We ran DFT-r2SCAN on tetragonal Sn<sub>2</sub>Pb<sub>3</sub>Se<sub>2</sub>Te<sub>3</sub> (space group I4mm, tetragonal) (-3% uniaxial strain along [110]) and found that its effective mass of electrons is 0.17 m0. We ran DFT-PBEsol on cubic zirconium nitride (+1.6% biaxial strain in the (001) plane) and found that its cell volume per atom is 12.1 Å3/atom. Experimentally, unstrained ZrN (Fm-3m) has a volume of 11.99 Å³/atom (diffraction). We ran DFT-r2SCAN on orthorhombic Pb<sub>3</sub>H<sub>5</sub>Br (space group Cmc2<sub>1</sub>, orthorhombic) (at 4.5 GPa) and found that its cell volume per atom is 15.8 Å3/atom. We ran PBE+D3(BJ) on SnGeSe4 (space group P2/m) (+1% uniaxial strain along [001]) and found that its cell volume per atom is 23.8 Å3/atom.